[r2SCAN+rVV10] C11H14N2O4 (P21): volume = 9 Å³/atom
[r2SCAN meta-GGA] Zr5ZnSb3 (P63/mcm): volume = 21 Å³/atom
[r2SCAN meta-GGA] Co2NiPt (Pmma): volume = 12 Å³/atom
[r2SCAN meta-GGA] Sc4TiNi5 (P4/mmm): volume = 15 Å³/atom
[r2SCAN meta-GGA] Sc3Zr2TaN6 (C2/m): volume = 11 Å³/atom
[r2SCAN+rVV10] RbCeGaS4 (P21/m): volume = 26 Å³/atom
[r2SCAN meta-GGA] La2PtSi3 (Fmmm): volume = 22 Å³/atom
[r2SCAN meta-GGA] CuPdSe4 (C2/m): volume = 20 Å³/atom
[r2SCAN meta-GGA] Hf3Fe2Zn (P4/mmm): volume = 16 Å³/atom
[r2SCAN meta-GGA] Tutton salt K2Mg(SeO4)2·6H2O: volume = 11 Å³/atom
[r2SCAN meta-GGA] Ca12MgZn5 (Immm): volume = 32 Å³/atom
[r2SCAN meta-GGA] Zr2Ag2Zn15 (R-3m): volume = 15 Å³/atom
[r2SCAN meta-GGA] Ba2AgGa4Sn3 (P-4m2): volume = 26 Å³/atom
[r2SCAN+rVV10] La3YSc3Se8 (R-3m): volume = 25 Å³/atom
[r2SCAN meta-GGA] Sc2PdPtGa4 (Amm2): volume = 17 Å³/atom
[r2SCAN meta-GGA] RhSbSe (Pca21): volume = 20 Å³/atom
[r2SCAN+rVV10] CsBeI3 (C2/m): volume = 40 Å³/atom
[r2SCAN+rVV10] C9H7CrO3 (P-1): volume = 10 Å³/atom; vs measured: volume = 11.06 Å³/atom (300 K, diffraction)
[r2SCAN+U] KMn2Ti2O7 (Imm2): volume = 13 Å³/atom
[r2SCAN meta-GGA] SrCa2Cu2 (P4/mbm): volume = 28 Å³/atom
[r2SCAN meta-GGA] Pt2CuZn8 (Immm): volume = 14 Å³/atom
[r2SCAN+U] TlCuHg2F8 (P-1): volume = 14 Å³/atom
[r2SCAN meta-GGA] TlCu2F8 (I422): volume = 13 Å³/atom
[r2SCAN meta-GGA] NiPd14Cu (Amm2): volume = 15 Å³/atom